Calculated properties

Q: What does PBE0 give for chalcopyrite CuGaTe$_2$?
A: The calculated band-gap energy is 1.95 eV.
In the lab, CuGaTe2 (I-42d) shows a band gap of 1.24 eV (chalcopyrite).

Task: estimate the r²SCAN+D3 result for Au$_2$K$_2$S$_4$Sn (space group P$\bar{1}$, triclinic).
Answer: formation energy -0.80 eV atom⁻¹

Task: estimate the PBE+D3 result for HPd (space group Fm$\bar{3}$m, cubic).
Answer: lattice constant a 4.078 angstrom
In the lab, HPd (Fm-3m) shows a = 4.1 Å (NaCl type, approximate value).

Task: estimate the r²SCAN, corrected for spin-orbit coupling result for Cs$_2$HgSe$_8$Sn$_3$ (space group P2$_1$2$_1$2$_1$, orthorhombic).
Answer: formation energy -0.73 eV atom⁻¹

Task: estimate the revPBE result for Fe$_4$O$_5$ (space group Cmcm, orthorhombic) (remark: in its own antiferromagnetic order).
Answer: net spin moment 0.00 μ_B/atom

Q: What does HSE06, corrected for spin-orbit coupling give for α-IO$_7$Sb$_5$?
A: The formation energy is -1.18 eV atom⁻¹.

Q: What does RPBE give for beta-CrK$_2$O$_4$ (remark: it relaxed far from the starting structure)?
A: The lattice constant a is 8.048 angstrom, the b-axis length is 6.298 angstrom and the unit cell dimension c is 10.909 angstrom.
In the lab, it shows a = 7.663, b = 5.922, c = 10.388 Å (diffraction, on the paper's own axes).

Q: What does RPBE give for fluorite CdF2 (space group Fm-3m)?
A: The frequency of the highest optical mode at Γ with LO–TO splitting is 342 cm⁻¹ and the longitudinal-optical (LO) phonon frequency at the Brillouin zone center is 342 cm⁻¹.
When CdF2 (Fm-3m) is measured, the zone-centre LO phonon is 384 cm⁻¹ (fluorite, single crystal, 295 K).

Task: estimate the LAK result for orthorhombic Te$_2$W.
Answer: formation energy -0.03 eV atom⁻¹
When Te2W (Pmn21) is measured, the formation enthalpy is -38 kJ/mol (single crystal, 298.15 K, fluorine combustion calorimetry).

Task: estimate the rVV10 result for CdI$_6$Tl$_4$ (space group P4/mnc, tetragonal).
Answer: formation energy -0.64 eV atom⁻¹

Task: estimate the rev-vdW-DF2 result for Na3As-type Na$_3$Sb.
Answer: formation energy -0.46 eV atom⁻¹
When Na3Sb (P63/mmc) is measured, the formation enthalpy is -197.6 kJ/mol.

Task: estimate the r²SCAN0 result for orthorhombic Br$_3$CsPb.
Answer: shear modulus of a randomly oriented polycrystal 7.19 GPa, isotropic Young's modulus 19.2 GPa, polycrystalline Poisson's ratio ν 0.334, elastic tensor component C$_{11}$ 29.9 GPa, elastic tensor component C$_{12}$ 12.1 GPa and elastic tensor component C$_{13}$ 17.9 GPa
Experimentally, it has a Young's modulus of 15.8 GPa.

Q: What does CAM-B3LYP give for rock-salt PbTe (space group Fm$\bar{3}$m, cubic) (at the r2SCAN+rVV10 geometry)?
A: The calculated E$_g$^dir is 3.32 eV.
Experiment gives PbTe (Fm-3m) a smallest direct gap of 0.32 eV (rocksalt, 300 K, direct).

Task: estimate the r²SCAN result for c-In$_2$O$_3$.
Answer: cohesive energy (E$_c$) 4.51 eV atom⁻¹
Experimentally, In2O3 (Ia-3) has a cohesive energy of 4.46 eV per atom (heats of formation).

Q: What does r²SCANh give for enargite-type Cu$_3$PS$_4$?
A: The formation energy is -0.41 eV atom⁻¹.

Task: estimate the GGA-PBE result for AlPd$_2$ (space group Pnma, orthorhombic).
Answer: lattice constant a 5.480 angstrom, b-axis length 4.096 angstrom and unit cell dimension c 7.868 angstrom